crystal & symmetry & system & measured & method & remark & result \\
\hline
NbTiSi2 & Cmmm & +2.4% biaxial strain parallel to (001), zero out-of-plane strain & - & GGA-PBEsol & without LO-TO splitting & top zone-centre optical mode 357 cm^-1 \\
InB5N3As3 & Cm & - & - & PET-OMAD-S (machine-learned potential) & without LO-TO splitting & top zone-centre optical mode 1272 cm^-1 \\
Mo3Nb3C4 & P4mm & (001) in-plane biaxial strain of -1.6% & - & MACE-MPA-0 (machine-learned potential) & - & strain-induced change in total energy 11.77 meV per atom; direction-averaged in-plane stress σip (positive for tension) -9.748 GPa \\
CdZnTe2 & R3m & (0001) in-plane biaxial strain of +1.5% & - & GGA-PBE & - & cell length a 4.587 Å; c 44.12 Å; ρ 5.366 g cm⁻³; average distance from each atom to its closest neighbor 2.750 Å; smallest first-neighbour distance of zinc 2.674 Å; maximum first-shell bond length around zinc 2.765 Å \\
Al2InGaO6 & R3 & - & - & GGA-PBEsol & - & static dielectric constant ε0 13.0 \\
Pb4SSe2Te & R3m & (0001) in-plane biaxial strain of -1% & - & GFN1-xTB (tight binding) & - & V/N 26.2 Å^3/atom \\
FeIr6Co & P4/mmm & - & - & MACE-MPA-0 (machine-learned potential) & not the ground state & Voigt–Reuss–Hill shear modulus 193.7 GPa; Young's modulus E in the Hill approximation 484.9 GPa; stiffness matrix element C11 521.9 GPa; stiffness matrix element C12 223.9 GPa; stiffness matrix element C13 227.9 GPa; stiffness matrix element C33 530.1 GPa \\
RuCoAl2 & P4mm & - & - & GGA-PBE & - & formation energy per atom -0.60 eV per atom \\
CuAu-ordered Ga2SbAs & - & - & - & GGA-PBEsol & - & V/N 25.5 Å^3/atom \\
In3GaPAs3 & R3m & -1.5% uniaxial strain along [11-20] & - & PET-OMAD-S+D3(BJ) (machine-learned potential) & - & V/N 25.2 Å^3/atom \\
Si3C2Ge & I-4m2 & - & - & PET-OMAD-S (machine-learned potential) & - & V/N 13.2 Å^3/atom \\
GeBi4Te7 & P-3m1 & +4.5% shear strain between [1-100] and [0001] & unstrained GeBi4Te7 (layered, alternating Bi2Te3 quintuple and GeBi2Te4 septuple layers, PbBi4Te7 type, P-3m1): band gap = 0.17 eV (single crystal, 23 K, ARPES) & GLLB-SC & - & computed smallest direct gap 0.750 eV \\
AlGa & R-3m & -3% biaxial strain parallel to (0001), zero out-of-plane strain & - & PBE+D4 & doubtful: the k-mesh, or the interpolation on it, may be too coarse & strain-induced change in total energy 16.72 meV per atom; direction-averaged in-plane stress σip (positive for tension) -5.433 GPa \\
Cd2EuPSb & P3m1 & - & - & MACE-MPA-0 (machine-learned potential) & - & V/N 26.8 Å^3/atom \\
monoclinic Nb6C5 & C2/m & - & - & GGA-PBE & - & mean Nb-site bond distance (CN = 5) 2.220 Å \\
FeNi & C2/m & (001) in-plane biaxial strain of +0.75% & unstrained FeNi (P4/mmm): volume = 11.49 Å³/atom (diffraction) & SevenNet-l3i5 (machine-learned potential) & - & V/N 11.5 Å^3/atom \\
V2O3 & R-3m & -1.6% biaxial strain in the (0001) plane & unstrained V2O3 (R-3c): density = 4.87 g/cm³ (293 K) & GGA-PBEsol & - & cell length a 5.928 Å; c 9.080 Å; ρ 2.702 g cm⁻³; average distance from each atom to its closest neighbor 1.746 Å; smallest first-neighbour distance of vanadium 1.746 Å; maximum first-shell bond length around vanadium 1.746 Å \\
PdCo & P-6m2 & - & - & GGA-PBE & - & ρ 10.23 g cm⁻³; average distance from each atom to its closest neighbor 2.636 Å; cell length a 2.699 Å; c 4.253 Å; mean Pd-site bond distance (CN = 12) 2.668 Å \\
ZrTiCr2Fe2 & Amm2 & - & - & PET-OMat-S (machine-learned potential) & - & frequency of the lowest Γ-point optical mode (negative values denote imaginary frequencies) 99.84 cm^-1 \\
SnMnCaO4 & Imma & uniaxial strain ε = +2% along [100] & - & GGA-PBE & - & V/N 14.2 Å^3/atom \\
gamma-P3N5 & - & uniaxial strain ε = -2.4% along [001] & - & optB88-vdW & - & computed smallest direct gap 3.175 eV \\
zinc-blende GaSb & F-43m & - & density = 5.62 g/cm³ (298 K), a = 6.096 Å (zincblende, 300 K) & GGA-PBE & - & ρ 5.319 g cm⁻³; average distance from each atom to its closest neighbor 2.688 Å; cell length a 6.207 Å; mean Sb-site bond distance (CN = 4) 2.688 Å \\
SiC & P6_3/mmc & - & SiC (6H, P63mc): density = 3.21 g/cm³ (calculated from cell, X-ray) & GGA-PBEsol & - & ρ 3.047 g cm⁻³; average distance from each atom to its closest neighbor 1.759 Å; cell length a 3.071 Å; c 10.70 Å; mean C-site bond distance (CN = 4) 1.829 Å \\
SnS2 & - & sheet & - & GGA-PBEsol & without LO-TO splitting & top zone-centre optical mode 357 cm^-1 \\
cubic HgF2 & - & - & volume = 14.17 Å³/atom (diffraction) & LDA & - & V/N 13.5 Å^3/atom \\
NbLaS4 & Cm & under an applied pressure of 1.5 GPa & - & PBE+D3(BJ) & - & cell length a 10.72 Å; unit cell dimension b 3.637 Å; c 6.920 Å; ρ 4.725 g cm⁻³; average distance from each atom to its closest neighbor 2.411 Å; smallest first-neighbour distance of niobium 2.362 Å \\
PtVSe2Te2 & Pm & - & - & r2SCAN+D3(BJ) & doubtful: it includes the strain energy of another functional's geometry & formation energy per atom -0.45 eV per atom \\
AlInN2 & P3m1 & - & - & r²SCAN & - & V/N 12.9 Å^3/atom \\
Zn5SSe2Te2 & Imm2 & uniaxial strain ε = -0.8% along [100] & - & LDA & - & harmonic mean of the directional hole effective masses 0.194 mₑ \\
AlInCo4Fe2 & R-3m & (0001) in-plane biaxial strain of +2.4% & - & SevenNet-l3i5 (machine-learned potential) & - & strain-induced change in total energy 15.24 meV per atom; direction-averaged in-plane stress σip (positive for tension) 7.933 GPa \\
Na2CrO2F & P-3m1 & - & - & PBE+U & - & magnetic moment 0.50 μB/atom \\
V2Ti3CN4 & R3m & under an applied pressure of 12 GPa & - & GGA-PBEsol & - & density of states within about 0.2 eV of the Fermi energy 0.463 states/eV per atom \\